DFT results

r²SCAN+rVV10 predicts that Gd6WO12 in R-3, rhombohedral has a mass density of 8.26 g/cm³, a formation energy with respect to competing phases of -22 meV per atom and an energy of cohesion of 7.17 eV/atom.
r²SCAN predicts that CsBiNb2O7 in Pmc2_1, orthorhombic has a formation energy E_f of the most favorable swap defect between two different elements of 3.29 eV.
r²SCAN gives the (0001) surface of ilmenite-type NaNbO3 in R-3 an IP of 5.59 eV.
r²SCAN+rVV10 predicts that YIn3S6 in P21/m has a cell volume per atom of 21.4 Å3/atom.
r²SCAN+rVV10 gives LaIr2As2 in P4/nmm, tetragonal a ΔHf of -0.90 eV/atom.
r²SCAN0 gives Bi2TiO5 in Cmc2_1, orthorhombic a net magnetic moment μ of 0.00 Bohr magnetons per atom.
RPBE gives NaCuIn4 in Cmcm, orthorhombic (remark: relaxed again to a volume 10% larger than its try's) a RPBE ΔE_ads(*N) of 1.35 eV.
r²SCAN predicts that La2Rh4Sb3 in Cmce has a cell volume per atom of 20.6 Å3/atom.
derived from HSE06, and from the study of doping limits (r²SCAN+rVV10, against HSE06's band edges) predicts that Ag2CdSiTeSe3 in P1, triclinic has a Fermi energy range ΔEF between the two doping limits of 0.63 eV.
r²SCAN+rVV10 gives Ca2WO5 in Pnma, orthorhombic a mass density of 5.74 g/cm³, a formation energy with respect to competing phases of 59 meV per atom and an energy of cohesion of 6.36 eV/atom.
r²SCAN predicts that ZrZnIn in Cmmm, orthorhombic has a mass density of 7.67 g/cm³, a formation energy with respect to competing phases of 23 meV per atom, an energy of cohesion of 3.55 eV/atom and an electronic DOS g(EF) of 0.41 per eV per atom.
r²SCAN+U+rVV10 gives the (001) CuGeO3 surface in P-1, triclinic a specific surface energy of 0.96 J/m².
r²SCANh predicts that B3 AlAs (elements: metals) has a formation energy E_f of the most favorable swap defect between two different elements of 4.80 eV.
r²SCAN+rVV10 predicts that the (211) Ag8Se surface in I4/mmm, tetragonal has a WF of 4.54 eV.
r²SCAN gives the (301) surface of ScAu4 in I4/m a WF of 4.29 eV.
r²SCAN+rVV10 predicts that SrGa2Te4 in Cccm, orthorhombic has a mass density of 5.33 g/cm³, a formation energy with respect to competing phases of -20 meV per atom and an energy of cohesion of 3.45 eV/atom.
r²SCAN+rVV10 predicts that the (100) surface of La5Sn2Ge in Pbam has a specific surface energy of 0.94 J/m².
r²SCAN+rVV10 predicts that the (110) rutile SnO2 surface has an IP of 7.69 eV. As measured, SnO2 (P42/mnm) has an ionisation energy of 8.6 eV.
G0W0@r²SCAN gives Li2C2 in Immm, orthorhombic a calculated G₀W₀ gap of 5.96 eV.
r²SCAN predicts that ZnHfN2 in P3m1, trigonal has a ΔHf of -1.19 eV/atom.
r²SCAN predicts that Sc2Mg2Cu in I4/mmm (species: N2 O2) has an exothermicity of the N2 uptake reaction of 8.60 eV per molecule, a N2 mass uptake (step 1) of 2.9 %, an exothermicity of the O2 uptake reaction of 13.31 eV per molecule and an O2 mass uptake (step 1) of 2.0 %.
r²SCAN+rVV10 predicts that Ca2Ni7P4 in Pmn2_1, orthorhombic has a ΔHf of -0.80 eV/atom.
r²SCAN gives the (110) NiGeAs surface in Pmn2_1, orthorhombic (without spin polarization) a specific surface energy of 0.89 J/m².
r²SCAN gives Mg4Zr in I4/mmm, tetragonal a degree of elongation of the equilibrium particle shape of 1, a flatness of the minimum-surface-energy crystal shape of 1.29, a weighted surface energy of the Wulff shape of 0.98 J/m², a formation energy E_f of 5 nm NPs of 0.183 eV/atom and an ECS sphericity of 0.92.
r²SCAN, without spin-orbit coupling, over all directions predicts that stannite Cu2ZnGeS4 in I-42m has an effective mass of electrons of 0.20 m₀.
r²SCAN predicts that a neutral Ga vacancy in AuGa in Pnma has a ΔM_tot per vacancy of 0.00 μB.
r²SCAN predicts that the (110) La5Al2 surface in Ibam, orthorhombic has a WF of 2.97 eV.
r²SCAN predicts that the (10-10) Nb2Fe3Co surface in P6_3/mmc, hexagonal (remark: on (10−10), next to Fe and Nb) has a DFT-r2SCAN energy of side-by-side H2O dissociation products of -2.63 eV.
r²SCAN predicts that a P interstitial defect in Zr4CuN2 in Cmcm, orthorhombic (remark: with one N atom pushed out of its site) has a volume occupied by a single inserted P atom of 23.5 Å^3.
r²SCAN+U predicts that La2Mo2O7 in Pnnm has a cell volume per atom of 13.4 Å3/atom. When it is measured, the volume is 13.05 Å³/atom (diffraction).
RPA, on RPBE's structures gives the (001) surface of SrPtBi2 in P4/nmm (sites: 1) an E_ads(H) from the RPA of 0.48 eV.
r²SCAN gives NaCd4As3 in R-3m, rhombohedral a mass density of 5.90 g/cm³, a formation energy with respect to competing phases of -9 meV per atom, an energy of cohesion of 2.06 eV/atom and an electronic DOS g(EF) of 0.00 per eV per atom.